Simulation summary

## ThHfSi (#139)
DFT (r2SCAN) results
remark: the magnetic order is undecided
maximum local moment m_max: 0.10 μB
μ_0M_s: 0.07 T
modulus of the electron spin polarization P(EF): 9 %
lowest energy among non-FM spin configurations, referenced to FM: 1.3 meV per magnetic atom

## NbCoP (#62)
DFT (r2SCAN) results
maximum local moment m_max: 0.74 μB
μ_0M_s: 0.23 T
modulus of the electron spin polarization P(EF): 17 %
lowest energy among non-FM spin configurations, referenced to FM: 20 meV per magnetic atom

## Yb3S2F4 (#139)
DFT (r2SCAN) results
maximum local moment m_max: 0.63 μB
μ_0M_s: 0.17 T
modulus of the electron spin polarization P(EF): 100 %

## NiAs-type NiSe
DFT (r2SCAN) results
maximum local moment m_max: 1.13 μB
μ_0M_s: 0.00 T
lowest energy among non-FM spin configurations, referenced to FM: -179 meV per magnetic atom

## GdPt (#62)
DFT (r2SCAN) results
maximum local moment m_max: 7.08 μB
μ_0M_s: 1.88 T
modulus of the electron spin polarization P(EF): 9 %
lowest energy among non-FM spin configurations, referenced to FM: 4 meV per magnetic atom
experimental value: saturation moment per atom 3.35 μB (polycrystal, 4.2 K, spontaneous magnetization)

## half-Heusler TiRuSb
DFT (r2SCAN) results
maximum local moment m_max: 0.55 μB
μ_0M_s: 0.18 T
modulus of the electron spin polarization P(EF): 48 %
lowest energy among non-FM spin configurations, referenced to FM: 15 meV per magnetic atom

## Ti3Ru4PtGe2 (R-3m)
DFT (r2SCAN) results
remark: the magnetic order is undecided
maximum local moment m_max: 0.37 μB
μ_0M_s: 0.14 T
modulus of the electron spin polarization P(EF): 32 %
lowest energy among non-FM spin configurations, referenced to FM: 0.0 meV per magnetic atom

## KNb2O4 (Pmm2)
DFT (r2SCAN) results
maximum local moment m_max: 0.09 μB
μ_0M_s: 0.03 T
modulus of the electron spin polarization P(EF): 35 %
lowest energy among non-FM spin configurations, referenced to FM: 10 meV per magnetic atom

## CrTh2N3 (Immm)
r2SCAN+rVV10 results
maximum local moment m_max: 2.19 μB
μ_0M_s: 0.00 T
modulus of the electron spin polarization P(EF): 0.0 %
lowest energy among non-FM spin configurations, referenced to FM: -274 meV per magnetic atom

## NiRh2Ir (#99)
DFT (r2SCAN) results
remark: the magnetic order is undecided
maximum local moment m_max: 0.50 μB
μ_0M_s: 0.14 T
modulus of the electron spin polarization P(EF): 12 %
lowest energy among non-FM spin configurations, referenced to FM: 5 meV per magnetic atom